Calculated properties

formula & symmetry & case & functional & calculated direct band gap [eV] & observed \\
\hline
zinc-blende beryllium oxide & - & - & WC & 7.372 & BeO (P63mc): band gap = 10.6 eV \\
BiSbS3 & - & sheet, -0.75% uniaxial strain in its plane, at right angles to a shortest lattice vector & PBEsol & 1.178 & - \\
Cs2NaScI6 & Fm-3m, #225 & - & GW (G0W0 from PBE) & 4.589 & optical gap = 3.1 eV (powder, diffuse reflectance) \\
TiSO5 & Pnma, #62 & - & PBEsol & 2.192 & - \\